crystal, space group, case, experiment, theory, remark, result
K2AgAuTe2, P-6m2, "(11-20) face, 4.7 Å thick film", -, hybrid DFT (HSE06), -, ionization energy 4.47 eV
SrCo2Ga9, P6/mmm, -, -, DFT (r2SCAN), doubtful, density of states within about 0.4 eV of the Fermi energy 0.198 states/eV per atom
GdVO4, I4_1/amd, "oxygen-site silicon (Si(O)), 1-in-24 replacement", -, RS-DDH, -, theoretical energy separation between the highest filled and lowest empty states 1.654 eV; total spin moment per cell 44 μB; largest atomic spin magnetic moment 6.943 μB
Ti2Al3, P4/m, "(110) face, 17.7 Å thick film", -, hybrid DFT (HSE06), -, theoretical bandgap energy 0.00 eV
Cs8Ag3AuBi4, C2/m, -, -, PET-OMAD-S (machine-learned potential), -, formation enthalpy -0.34 eV atom⁻¹
pyrite PdSe2, -, -, PdSe2 (Pbca): band gap 0.4 eV (thermal gap), HISS, -, theoretical bandgap energy 0.00 eV
Nb2WSi6, C222, -, -, HSEsol, -, Debye characteristic temperature from elastic data 673.4 K
Ca2SeTe, P4/mmm, "As substituting for Se, 25% As", -, DFT (r2SCAN), -, total spin moment per cell 0.953 μB
Mo5Ru8Co, Cm, "W substituting for Mo (next to 8 Mo and 4 Ru), 1 in 15", -, DFT (r2SCAN), -, density of states within about 0.4 eV of the Fermi energy 0.958 states/eV per atom
Au2Al, Pnma, -, Au2Al (phase not stated): formation enthalpy -25 kcal/mol (298 K), MACE-MPA-0 (machine-learned potential), -, formation enthalpy -0.32 eV atom⁻¹
CsRbHgF6, P3m1, -, -, DFT (r2SCAN), -, lattice parameter a 6.184 Å; lattice parameter c 4.972 Å
NbW, -, "film with its surfaces parallel to the (010) planes, approx. thickness: 11 Å, orientation: {100} (parent cubic basis)", -, HISS, -, density of states within about 0.2 eV of the Fermi energy 0.730 states/eV per atom
ordered K0.5Na1.5O, Imma, -, -, DFT (r2SCAN), -, formation enthalpy -1.26 eV atom⁻¹
Ca2MgAsSb, Cmc21, "Sc substituting for Ca (9-fold site), 1 in 12", -, MS-PBEl, doubtful: it includes the strain energy of another functional's geometry, ΔE_sub 1.07 eV
TlCl, Fm-3m, "(001) face, 9.5 Å thick film", -, hybrid DFT (HSE06), -, mean NN distance 3.172 Å; z_max − z_min of the slab's atomic positions 6.368 Å; minimum nearest-neighbour distance 3.159 Å
BaMgAg, I4/mmm, -, -, DFT (r2SCAN), -, formation enthalpy -0.18 eV atom⁻¹
V2CdBr6, C2/m, -, -, PBEsol+DMFT, not the ground state, largest long-lived d-shell local moment in the paramagnetic state 2.994 μB; maximum short-time (τ = 0) d-shell moment 3.077 μB
CoPSe, P2_1/c, -, -, PET-OMat-S (machine-learned potential), without LO-TO splitting, ω_max(Γ) 415 1/cm
V3Fe3Al2, R3m, "neutral vacancy on the iron sublattice (v(Fe)) (site 3 of 3), supercell size: 32 atoms", -, DFT (PBEsol), -, density of states within about 0.4 eV of the Fermi energy 0.772 states/eV per atom; spin polarization ratio near the Fermi energy -5.60 %; total spin moment per cell 10.07 μB; largest atomic spin magnetic moment 1.403 μB
NaAlP2Se6, C2, "sheet, 1 layer", -, r2SCAN+rVV10, -, conduction band minimum below the vacuum level 3.78 eV
Ga8Te4Se3S, P1, "Pb substituting for Ga (site 3 of 8), 1 in 16", -, rVV10, -, lattice parameter a 4.036 Å; unit-cell edge length b 6.976 Å; lattice parameter c 16.97 Å; average distance from the dopant site to its 4 nearest neighbors 2.846 Å; change in average atomic volume 2.268 %
ordered Sn0.375Ge0.375Si0.25, Pmm2, "silicon-site arsenic (As(Si)) (next to 2 Ge and 2 Sn), 1-in-8 replacement", -, hybrid DFT (HSE06), doubtful, ΔE_sub 0.20 eV
SrAg2AlSe4, I222, "(001) face, 7.8 Å thick film", -, DFT (PBEsol), -, surface energy 0.37 J/m2
RhHg2, P4/mmm, -, "a = 4.551, c = 2.998 Å (diffraction)", DFT (r2SCAN), -, lattice parameter a 4.585 Å; lattice parameter c 3.033 Å
Ta2SnO6, C2/m, -, -, DFT (r2SCAN), -, formation enthalpy -2.66 eV atom⁻¹
Co2PtSi2, -, "film with its surfaces parallel to the (100) planes, about 13 Å thick, orientation given in the ordered crystal's axes, with ruthenium in place of the outermost cobalt", -, DFT (r2SCAN), -, theoretical bandgap energy 0.00 eV
MgIr8, I4/mmm, "(100) surface, 8.2 Å film", -, hybrid DFT (HSE06), -, density of states within about 0.2 eV of the Fermi energy 0.824 states/eV per atom
Zr4C3O, Cmmm, -, -, DFT (r2SCAN), -, lattice parameter a 6.646 Å; unit-cell edge length b 9.345 Å; lattice parameter c 3.306 Å; crystal density 6.744 g cm⁻³; mean NN distance 2.316 Å; mean separation ⟨d⟩ between carbon and its 6 closest neighbors 2.327 Å
FePt2Ni6, C2/m, "(100) face, 7.7 Å thick film", -, r2SCAN+rVV10, -, magnetization M 0.98 Bohr magnetons per atom
ordered Hf0.75Zr0.25Fe, P4/mmm, -, -, DFT (PBEsol), -, isotropic shear modulus μ (Hill approximation) 80.95 GPa; Hill-averaged Young's modulus 211.9 GPa; C11 341.4 GPa; C12 108.7 GPa; C13 104.2 GPa; C33 345.7 GPa
Y2Ta2C3, P-1, "neutral C vacancy (next to 2 Ta), 35-atom cell, from the pure elements", -, DFT (PBEsol), -, defect formation energy 1.88 eV
Ag3SI, R3, "Te substituting for I, 1 in 9", -, DFT (r2SCAN), -, lattice parameter a 6.902 Å; lattice parameter c 8.564 Å; average distance from the dopant site to its 6 nearest neighbors 2.915 Å; change in average atomic volume -0.289 %